Simulation summary

r2SCAN+rVV10 gives rhombohedral Hf₃S₅ [R3̄m, #166] a volume per atom of 20.7 A^3/atom.

r2SCAN meta-GGA predicts that orthorhombic CrNaP₂S₆ [Fdd2, #43] has a volume per atom of 23.6 A^3/atom.

r2SCAN meta-GGA gives K2Hg(TeO3)2 [P-1] a volume per atom of 18.3 A^3/atom.

r2SCAN meta-GGA predicts that monoclinic SnCoGe [Pc, #7] has a volume per atom of 18.0 A^3/atom.

r2SCAN meta-GGA gives hexagonal ZnNi₅ [P6̄2m, #189] a volume per atom of 10.8 A^3/atom.

r2SCAN meta-GGA gives trigonal Ni₂C [P3̄m1, #164] a volume per atom of 9.9 A^3/atom.

r2SCAN meta-GGA gives tetragonal Mn₂BaPN [I4mm, #107] a volume per atom of 17.8 A^3/atom.

r2SCAN meta-GGA gives triclinic AgTeOF₅ [P1̄, #2] a volume per atom of 14.9 A^3/atom.

r2SCAN meta-GGA predicts that trigonal TiSi₂N₄ [P3̄m1, #164] has a volume per atom of 10.4 A^3/atom.

r2SCAN meta-GGA predicts that monoclinic ScTh₂Ca [P2₁/m, #11] has a volume per atom of 33.5 A^3/atom.

r2SCAN+rVV10 predicts that hexagonal Be₂CON₂ [P6₃mc, #186] has a volume per atom of 6.5 A^3/atom.

r2SCAN+rVV10 predicts that triclinic Mo₂SnSe₅ [P1̄, #2] has a volume per atom of 22.5 A^3/atom.

r2SCAN+U gives monoclinic VRu₂O₆ [C2/m, #12] a volume per atom of 10.0 A^3/atom.

r2SCAN meta-GGA predicts that tetragonal Sn₄FeTa [P4/nbm, #125] has a volume per atom of 21.1 A^3/atom.

r2SCAN+U predicts that monoclinic Cr₃KO₈ [P2₁/c, #14] has a volume per atom of 14.2 A^3/atom. In the lab, Cr3KO8 (C2/m) shows a volume of 14.85 Å³/atom (diffraction).

r2SCAN+rVV10 predicts that triclinic MnHoPS [P1̄, #2] has a volume per atom of 20.1 A^3/atom.